Computed values

cotunnite HfO2 by r2SCAN meta-GGA -> incompressibility 251 GPa [experiment: bulk modulus = 340 GPa (PbCl2 type)]
zinc-blende ZnSe [F-43m] by HSE06, on the structure from r²SCAN+rVV10 -> electronic contribution to the relative permittivity at the HSE06 level 6.02 [experiment: electronic permittivity = 5.9]
Nb2Mn3Co [P63/mmc], j: 0.97, double counting: fixed, bands: r2scan, kelvin: 600 by r²SCAN+DMFT at 600 K with J = 0.97 eV and a fixed double counting, paramagnetic, with an assumed rate for phonons -> DMFT-calculated dc resistivity in the PM phase at 600 K 103 μΩ-cm
TaCu2AgSe4 [P-42m, tetragonal] by r²SCAN+rVV10 -> κ_lat along the a axis at 300 K from the phonon Boltzmann equation in r2SCAN 4.55 W m-1 K-1, κ_lat,b (300 K, BTE, r2SCAN) 4.55 W m-1 K-1, lattice contribution to the c-axis thermal conductivity at 300 K from Boltzmann transport theory at the r2SCAN level 2.99 W m-1 K-1, r2SCAN BTE mean free path Λ50 at 50% thermal conductivity accumulation at 300 K 98.8 nm, average lattice thermal conductivity κL at 300 K without isotope scattering (Boltzmann transport equation, r2SCAN) 4.07 W m-1 K-1, 4-phonon to total scattering rate ratio for heat-carrying modes (phonon BTE, r2SCAN, 300 K) 21.0 %
AlAgSiTe4 [I-4, tetragonal] by at 0 K, r²SCAN -> max. clamped EO coefficient rij 5.93 pm/V, maximum clamped n³r/ε (ε along the applied field) 14.31 pm/V, clamped (n³r)_max 145.4 pm/V
In12Au7Ba2 [P-6, hexagonal] by r2SCAN meta-GGA -> mass per unit volume 9.95 g/cc, energy above the lowest-energy combination of other phases 37 meV atom⁻¹, E_coh 3.15 eV/atom, density of states at the Fermi energy 0.39 per eV per atom
GdCu6O8Cl [Fm-3m], temperature: 300, mass of: Cl, mass: 1.0 by Boltzmann equation in r²SCAN+U, with Cl's mass set to 1 -> mean relative phonon linewidth at 300 K (BTE, r2SCAN+U, one element's mass changed) 1.99 %, relative contribution of four-phonon processes to the scattering of heat-carrying modes at 300 K, from the r²SCAN+U Boltzmann transport equation with the atomic mass of one element modified 7.4 %, mean free path above which phonons carry half of the heat at 300 K (Boltzmann transport equation, r²SCAN+U, altered mass for one element) 50.4 nm
Ru3Si7 [Im-3m], (111) surface by r2SCAN meta-GGA -> work function φ 4.83 eV
Hg3K2Ge2Se8 [Aea2, orthorhombic] by r2SCAN meta-GGA -> shear modulus G 9 GPa, Young's modulus of elasticity 23 GPa
Ti4BN2 [Cmcm, orthorhombic], spin-orbit: if heavy by r2SCAN meta-GGA -> 300 K resistivity of 8-nm-wide square nanowires from r2SCAN, corrected for spin-orbit interaction where applicable 35.0 μΩ-cm
Sr3Si4 [Immm] by r2SCAN meta-GGA -> magnetic moment per atom 0.00 μ_B/atom
arsenopyrite-type FeAsTe, temperature: 300 by HSE06 hybrid DFT -> c-axis κl at T = 300 K obtained by solving the BTE at the HSE06 level 24.54 W m-1 K-1